With DFT (LDA), we obtain for zinc-blende gallium antimonide (remark: doubtful: the gap is so narrow that the bands may be crossed or inverted) a calculated bandgap energy of 0.14 eV. When it is measured, the band gap is 0.73 eV (zincblende, 300 K).
Calculations on InAl2P2As (I-4m2, #119) (biaxially strained by -3% in the (110) plane) with r²SCAN+D4 yield a calculated bandgap energy of 1.55 eV.
Calculations on lithium magnesium borate (P-1, #2) with DFT-PBEsol yield a calculated bandgap energy of 4.70 eV.
Calculations on CuAt (F-43m, #216) with DFT-HSE06 yield a calculated bandgap energy of 1.32 eV.
With DFT-HSE06, we obtain for LiCd2GaTe4 (I-42m) (at 6 GPa) a calculated bandgap energy of 2.39 eV.
Calculations on CrRh (P4/mmm) with DFT-PBEsol yield a calculated bandgap energy of 0.00 eV.
Calculations on InBSb2 (P-4m2) (+0.8% uniaxial strain along [001]) with DFT-HSE06 yield a calculated bandgap energy of 0.00 eV.
With DFT-PBEsol, we obtain for SrAgZnGa2 (I-4m2) a calculated bandgap energy of 0.00 eV.
With HSE12, we obtain for Fr2RbBiH3F3 (Fmm2, #42) a calculated bandgap energy of 3.21 eV.
With DFT-HSE06, we obtain for HfSnO4 (Pmn21, #31) a calculated bandgap energy of 2.79 eV.
Calculations on Ta2TiMoSi4 (Pmm2, #25) with optB86b-vdW yield a calculated bandgap energy of 0.00 eV.
Calculations on SnSiO4 (Cmmm, #65) (10 GPa) with DFT-HSE06 yield a calculated bandgap energy of 4.72 eV.
With DFT (LDA), we obtain for Zr2N2O (I4/mmm, #139) a calculated bandgap energy of 1.52 eV.
With PBE0, we obtain for InAl3Sb4 (P3m1) (+2% biaxial strain in the (11-20) plane) a calculated bandgap energy of 1.78 eV.
With evGW0@PBEsol, we obtain for Sr4HfPbO8 (P2/m, #10) (+2.25% shear, axes [001] and [010]) a calculated bandgap energy of 3.34 eV.
With PBEsol+DMFT, we obtain for gallium vanadate (Cmcm, #63) a calculated bandgap energy of 3.88 eV.
Calculations on MgRuGe2O6 (C2/m, #12) with DFT (LDA) yield a calculated bandgap energy of 0.00 eV.
Calculations on Al4SbAs3 (P21) with r²SCAN+D3(BJ)-ATM yield a calculated bandgap energy of 0.49 eV.
Calculations on In3Ga3AlSb7 (R3m) with DFT-HSE06 yield a calculated bandgap energy of 0.28 eV.
With N12, we obtain for Pb5SnTe6 (C2/m, #12) (biaxially strained by +2.25% in the (100) plane) a calculated bandgap energy of 0.37 eV.
Calculations on In2GaAlO6 (P-6m2, #187) with DFT-HSE06 yield a calculated bandgap energy of 3.52 eV.
With DD-RSH-CAM, we obtain for bcc sulphur hexafluoride (Im-3m, #229) a calculated bandgap energy of 15.71 eV.
Calculations on LaAuCo2 (R3m, #160) with BLYP yield a calculated bandgap energy of 0.00 eV.
Calculations on VTiSiGe3 (C2, #5) with MS0 yield a calculated bandgap energy of 0.00 eV.
With HISS, we obtain for Y3AlO (Pm-3m, #221) a calculated bandgap energy of 0.00 eV.
Calculations on LiYRhAs (F-43m) (on the lattice of LiYRhSb) with DFT (LDA) yield a calculated bandgap energy of 0.00 eV.
Calculations on Li2BeSi (F-43m) with GW (G0W0@HSE06) yield a calculated bandgap energy of 0.86 eV.
Calculations on RuAl2 (Fddd) (+1.5% uniaxial strain along [010], other dimensions held) with DFT-r2SCAN yield a calculated bandgap energy of 0.16 eV. When unstrained RuAl2 (Fddd) is measured, the band gap is 0.3 eV (polycrystal, 95% dense, Arrhenius fit of resistivity above 500 K).
Calculations on V2MoCr (Immm, #71) with DFT-HSE06 yield a calculated bandgap energy of 0.00 eV.
Calculations on BeZn3Te4 (R3m, #160) (+4.5% shear, axes [1-100] and [0001]) with HISS+SOC yield a calculated bandgap energy of 2.53 eV.
Calculations on Mg2AsP7 (P1, #1) (biaxially strained by +2% in the (001) plane) with PBEsol0+SOC yield a calculated bandgap energy of 1.68 eV.
Calculations on Zr6Ti4AgAu (I4/mmm) with HISS yield a calculated bandgap energy of 0.00 eV.